Simulation summary

When LiBeAl3Si33C36 (Cm, #8) is calculated with r²SCANh, the density ρ is 3.19 g cm⁻³ and the formation energy with respect to competing phases is 54 meV atom⁻¹.
When GeAs4S8 (F-43m) is calculated with r²SCAN+rVV10, the formation enthalpy is -0.15 eV/atom.
When the (310) facet of Sr3Be2ZnSi3 (Cmcm, #63) is calculated with r2SCAN meta-GGA, the surface energy σ is 0.87 J m-2.
We ran r2SCAN meta-GGA on CaSc4Al6O16 (C2/m) and found that its electronic part of the relative permittivity at the r²SCAN level is 3.33.
When BeAu2O3(OH)F (Cmcm) is calculated with r²SCAN+rVV10, the formation enthalpy is -1.17 eV/atom.
We ran DFT (PBEsol) on Mg8Hf3BiN2 (P-3m1, #164) and found that its density ρ is 5.80 g cm⁻³ and its Fermi-level density of states is 0.50 per eV per atom.
When the (11-21) facet of B2AsP (P3m1, #156) is calculated with r2SCAN meta-GGA, the surface energy σ is 1.83 J m-2.
When the (213) facet of LiTa3Ru4 (I4/mmm, #139) is calculated with r2SCAN meta-GGA, the E_vac − EF is 3.92 eV.
We ran r2SCAN meta-GGA on the (110) facet of α-ThSi2-type lanthanum disilicide and found that its surface energy σ is 0.83 J m-2.
We ran rev-vdW-DF2 on BiSn5Se6 (C2/m, #12) and found that its formation enthalpy is -0.41 eV/atom.
When Ca2Ge (Fm-3m) is calculated with r2SCAN meta-GGA, the formation enthalpy is -0.72 eV/atom.
We ran r2SCAN meta-GGA on a neutral sulfur monovacancy (VS) in NaScHf2S6 (P-31m, #162) and found that its vacancy-induced change in total magnetic moment is 0.00 μB.
We ran r2SCAN meta-GGA on the (010) facet of Hf2ZrTa2FeOs6Ir3Al5 (P1, #1) (without spin polarization) (remark: may be polar) and found that its surface energy σ is 3.04 J m-2.
When hydrogen in an interstitial position (H_i) in Ta2NbB6 (P6/mmm, #191) is calculated with DFT (PBEsol), the single-atom hydrogen binding energy in the host is -2.26 eV, the volume occupied by a single inserted H atom is 2.8 Å³ and the total magnetic moment of the cell with one extra H atom relative to the pristine cell is 0.00 μB.
When Ca3Cu4MgN4 (P-4m2, #115) is calculated with r2SCAN meta-GGA, the computed bandgap is 0.51 eV.
We ran r2SCAN meta-GGA on La2InGe2 (P4/mbm, #127) and found that its rigidity modulus is 35 GPa and its Young's modulus is 88 GPa.
When Cs2Te2 (Cmce, #64) is calculated with r²SCAN+rVV10, the density ρ is 4.47 g cm⁻³, the formation energy with respect to competing phases is 58 meV atom⁻¹ and the energy of cohesion is 2.69 eV/atom.
We ran HSE06 hybrid DFT on LiMg6Zn3Be3ScS14 (Pm) and found that its computed minimum direct band gap is 2.98 eV.
When the (0001) facet of SbTe2 (P-3m1, #164) is calculated with r²SCAN+D4, the E_vac − EF is 5.17 eV.
When Be2CdGe5As2Te2 (P-4m2, #115) is calculated with r2SCAN meta-GGA, the formation enthalpy is -0.20 eV/atom.
We ran r²SCAN+rVV10 on zinc-blende indium(III) arsenide (F-43m, #216) and found that its V/N is 28.1 A^3/atom. As measured, it has a volume of 27.79 Å³/atom (diffraction).
We ran HSE06 hybrid DFT on rock-salt yttrium mononitride (Fm-3m, #225) and found that its V/N is 14.6 A^3/atom. Experimentally, it has a volume of 14.50 Å³/atom (diffraction).
We ran r2SCAN meta-GGA on AcWO4Cl (P21/c, #14) and found that its computed bandgap is 4.26 eV.
We ran r2SCAN meta-GGA on AlB12C6N10 (Amm2, #38) and found that its formation enthalpy is -0.89 eV/atom.